Calculated properties

formula, symmetry, case, functional, remark, result, measured
sodium bismuth sulfide, "R-3m, rhombohedral", "S_Bi×, calculated in a cell of 28 atoms", PBE, -, calculated largest spacing between adjacent energy levels near the Fermi level 0.775 eV; calculated energy separation between the highest filled and lowest empty states 0.154 eV, "NaBiS2 (alloy, Fm-3m): band gap = 1.4 eV (nanostructure, optical absorption)"
α-cobalt sulfate, -, "N_O (1-fold site), substituted fraction x = 1/24", PBE, -, calculated largest spacing between adjacent energy levels near the Fermi level 0.243 eV; calculated energy separation between the highest filled and lowest empty states 0.068 eV, -
Ga5AlP4As2, "P3m1, trigonal", "V_Ga× (site 2 of 5), calculated in a cell of 36 atoms", r2SCAN, doubtful, calculated largest spacing between adjacent energy levels near the Fermi level 1.159 eV, -
ordered Hf0.25Zr0.75O2, "Pmm2, orthorhombic", -, HSE06@PBE, -, calculated largest spacing between adjacent energy levels near the Fermi level 6.171 eV; calculated energy separation between the highest filled and lowest empty states 6.171 eV, -
ordered Mg0.5Zn0.5GeO3, "R3, rhombohedral", -, LDA, -, calculated largest spacing between adjacent energy levels near the Fermi level 2.947 eV; calculated energy separation between the highest filled and lowest empty states 2.947 eV, -
CaCu3Ti4O12, Im-3, -, PBEsol, -, calculated largest spacing between adjacent energy levels near the Fermi level 0.847 eV; calculated energy separation between the highest filled and lowest empty states 0.000 eV, band gap = 1.27 eV (indirect)
Sc2InAlO6, R3, "Cd substituting for Al, 1 in 4", r2SCAN, -, calculated largest spacing between adjacent energy levels near the Fermi level 3.807 eV; calculated energy separation between the highest filled and lowest empty states 0.000 eV, -
InGa3Al2N6, "P3m1, trigonal", "V_Ga× (site 2 of 3), calculated in a cell of 36 atoms", WC, "doubtful: the moment doesn't fit the electron count, so bands are partly filled on this k-mesh", calculated largest spacing between adjacent energy levels near the Fermi level 0.520 eV; calculated energy separation between the highest filled and lowest empty states 0.000 eV, -
sodium selenate, "Fddd, orthorhombic", "V_Na×, calculated in a cell of 28 atoms", PBEsol, -, calculated largest spacing between adjacent energy levels near the Fermi level 3.359 eV; calculated energy separation between the highest filled and lowest empty states 0.000 eV, -
GeSi2N4, "Cc, monoclinic", -, PBEsol0, -, calculated largest spacing between adjacent energy levels near the Fermi level 5.731 eV; calculated energy separation between the highest filled and lowest empty states 5.731 eV, -
C4Si, "R-3m, rhombohedral", "C_Si×, calculated in a cell of 70 atoms", PBE0, -, calculated largest spacing between adjacent energy levels near the Fermi level 2.930 eV; calculated energy separation between the highest filled and lowest empty states 2.930 eV, -
SnGeSSe, Pmn21, "Sb substituting for S, 12.5% Sb", LDA, -, calculated largest spacing between adjacent energy levels near the Fermi level 0.424 eV; calculated energy separation between the highest filled and lowest empty states 0.000 eV, -